At the GGA-PBEsol level, InGaO3 II (-1.5% uniaxial strain along [11-20]) shows a lowest ω_opt(Γ) (< 0 if imaginary) of 81.56 cm^-1, a ⟨ε∞⟩ of 4.585 and an orientationally averaged refractive index in the long-wavelength limit of 2.141. At the r2SCAN meta-GGA level, Mg2ZnSeTe2 (space group I-4m2) shows a lowest ω_opt(Γ) (< 0 if imaginary) of 54.13 cm^-1. At the PBEsol+DMFT level, TiMoReS6 (titanium molybdenum rhenium sulfide) (space group Cm) (at 3 GPa) shows a largest long-lived d-shell local moment in the paramagnetic state of 0.106 μB, a largest instantaneous d-electron local moment of 1.738 μB and a quasiparticle mass enhancement 1/Z of 1.112. At the r²SCAN+D3(BJ)-ATM level, ordered Mg0.5Zn0.5S0.25Te0.75 (space group Cm) (remark: doubtful: it includes the strain energy of another functional's geometry) shows an E_form of -0.88 eV per atom. According to GGA-PBEsol, Ga2Al3N3P2 (space group R3m) (at 7.5 GPa) (remark: without LO-TO splitting) has an ω_max(Γ) of 727 cm^-1. At the optPBE-vdW level, Ti3Ir2NiGa3 (space group P-62m) shows a D(E) averaged from about 0.2 eV below to about 0.2 eV above EF of 0.340 states/eV per atom. According to PET-OMAD-S (machine-learned potential), barium antimonate (space group P4/mmm) (-1% biaxial strain in the (001) plane) has a volume per atom of 14.0 Å³ per atom. Experiment gives unstrained BaSb2O6 (P-31m) a volume of 15.59 Å³/atom (294 K, diffraction). At the mBEEF level, PbCdSn2Te2Se2 (space group Pmmm) (remark: doubtful: the cell and its end members may not have kept one structure) shows a mixing enthalpy with respect to Pmmm PbCdSn2Se4 and Pmmm PbCdSn2Te4 of 31.87 meV per atom. At the PET-OMAD-S (machine-learned potential) level, HfScZnGa intermetallic (space group F-43m) shows an incompressibility of 99 GPa. At the HISS level, SiS2 (space group Pna21) shows a computed min. direct gap of 4.927 eV. According to HSE06 hybrid DFT, CrB-type YGe (-2.4% uniaxial strain along [100]) has a D(E) averaged from about 0.2 eV below to about 0.2 eV above EF of 0.422 states/eV per atom, an avg. Fermi velocity vF of 5.511 10⁵ m/s and a uniaxial stress (+ tensile, − compressive) of -2.929 GPa. At the vdW-DF-C09 level, Ti4Rh intermetallic (space group R-3m) shows a computed band gap of 0.00 eV. According to PET-OMat-S (machine-learned potential), ordered MgS0.25Te0.75 (space group Amm2) has a volume per atom of 31.3 Å³ per atom. According to PET-OMAD-S (machine-learned potential), ZrMo2O8 (space group Pmn21) (+1% uniaxial strain along [010]) has a volume per atom of 18.1 Å³ per atom. When unstrained ZrMo2O8 (Pmn21) is measured, the volume is 17.87 Å³/atom (diffraction). According to GGA-PBEsol, Ag2ZnHfTe4 (silver zinc hafnium telluride) (space group I-42m) has a computed band gap of 0.58 eV. According to GGA-PBEsol, ScV2Al4 intermetallic (space group I4/mmm) (remark: without LO-TO splitting) has an ω_max(Γ) of 398 cm^-1. According to DFT-LDA, zinc(II) sulfide (space group R3m) has a volume per atom of 18.7 Å³ per atom. As measured, ZnS (8-layer polytype, P63mc) has a volume of 19.71 Å³/atom (diffraction). According to r2SCAN meta-GGA, IrBiTe (iridium bismuth telluride) (space group Pca2_1) has a volume per atom of 23.6 Å³ per atom. At the MS-PBEl level, Ag2NiSi (silver nickel silicide) (space group P6_3/mmc) (remark: doubtful: it includes the strain energy of another functional's geometry) shows an E_form of 0.05 eV per atom. At the HSE06 hybrid DFT level, ordered AlTe0.5S0.5 (space group R3m) (on the lattice of Ga2TeS) shows a D(E) averaged from about 0.2 eV below to about 0.2 eV above EF of 0.160 states/eV per atom and an avg. Fermi velocity vF of 6.589 10⁵ m/s. According to GGA-PBEsol, LaAuO3 (lanthanum gold oxide) (space group R-3c) (remark: without LO-TO splitting) has an ω_max(Γ) of 532 cm^-1. At the GLLB-SC level, ordered Mg0.25Zn0.75S (space group P-4m2) (on the lattice of MgCd3S4) shows a computed min. direct gap of 3.076 eV. In experiments on Mg0.25Zn0.75S (alloy, P63mc), the band gap is 3.95 eV (film, 300 K, optical transmission). According to SevenNet-0+D3(BJ) (machine-learned potential), Hg2SiS4 (space group I-42m) (remark: without LO-TO splitting) has an ω_max(Γ) of 496 cm^-1. At the rev-vdW-DF2 level, Cs2LiIrBr6 (cesium lithium iridium bromide) (space group P-3m1) shows a volume per atom of 31.3 Å³ per atom.